Computed values

1. monoclinic CdPb<sub>3</sub>Te<sub>4</sub> (space group C2/m, monoclinic): GGA-PBEsol volume 32 Å^3/atom
2. cubic CdS (space group F-43m, cubic): GGA-PBEsol volume 25 Å^3/atom [measured: volume 24.81 Å³/atom (diffraction)]
3. ScCu3AuSn (space group R3m): r²SCAN volume 16 Å^3/atom
4. orthorhombic GeSiTi<sub>2</sub>Y<sub>2</sub> (space group Imma, orthorhombic): GGA-PBEsol volume 20 Å^3/atom
5. tetragonal AlCu<sub>2</sub>GaSe<sub>4</sub> (space group I-42m, tetragonal): rMS-RPBEl volume 22 Å^3/atom
6. Na2YBiTe4 (space group P2/m): PET-OMat-S (machine-learned potential) volume 33 Å^3/atom
7. SrCu2Si2 (space group I4/mmm): PET-OMat-S (machine-learned potential) volume 17 Å^3/atom [measured: volume 17.64 Å³/atom (diffraction)]
8. hexagonal Pd<sub>5</sub>Pt (space group P-6m2, hexagonal): DFT-LDA volume 14 Å^3/atom
9. SrPtAs (space group I41md): r²SCAN volume 23 Å^3/atom
10. cubic MoTaTiW (space group F-43m, cubic): AM05 volume 16 Å^3/atom
11. Cu3Au-type HfPt<sub>3</sub>, -0.75% equibiaxial strain in (001): r2SCAN+D3(BJ)-ATM+SOC volume 16 Å^3/atom [measured: unstrained HfPt3 (P63/mmc): volume 15.83 Å³/atom (diffraction)]
12. Ag (space group Fm-3m), +0.75% biaxial strain in the (110) plane: EAM (force field) volume 17 Å^3/atom [measured: unstrained Ag (Fm-3m): volume 16.87 Å³/atom (diffraction)]
13. tetragonal ordered HfIn<sub>0.5</sub>Al<sub>0.5</sub> (space group I-4m2, tetragonal): WC volume 20 Å^3/atom
14. rhombohedral ordered SnSe<sub>0.5</sub>Te<sub>0.5</sub> (space group R-3m, rhombohedral): r²SCAN volume 30 Å^3/atom
15. MgYIr2Ga2 (space group P-3m1): vdW-DF3-opt2 volume 18 Å^3/atom
16. rhombohedral AlAs<sub>4</sub>B<sub>3</sub> (space group R3m, rhombohedral), under 4 GPa: GGA-PBEsol volume 15 Å^3/atom